DFT results

MgRh2AgB [P4/mmm] by HSE06 → volume per atom 14 Å³ per atom
CaB2TiO6 [R-3c] by r²SCAN+rVV10 → volume per atom 10 Å³ per atom
monoclinic Sb3AlNAs3 [#8] by PBEsol → volume per atom 24 Å³ per atom
body-centered tetragonal In by PBEsol → volume per atom 26 Å³ per atom [lab value: volume 25.49 Å³/atom (diffraction)]
rhombohedral ZrTiN2 [#166] by r2SCAN → volume per atom 11 Å³ per atom
orthorhombic CuCrO2 [#63], -3% uniaxial strain along [100] by r2SCAN → volume per atom 11 Å³ per atom [lab value: unstrained CuCrO2 (R-3m): volume 10.91 Å³/atom (diffraction)]
monoclinic In2GaAsPSb [#8] by SOGGA → volume per atom 27 Å³ per atom
BiSbSiO5 [Cm] by r2SCAN → volume per atom 14 Å³ per atom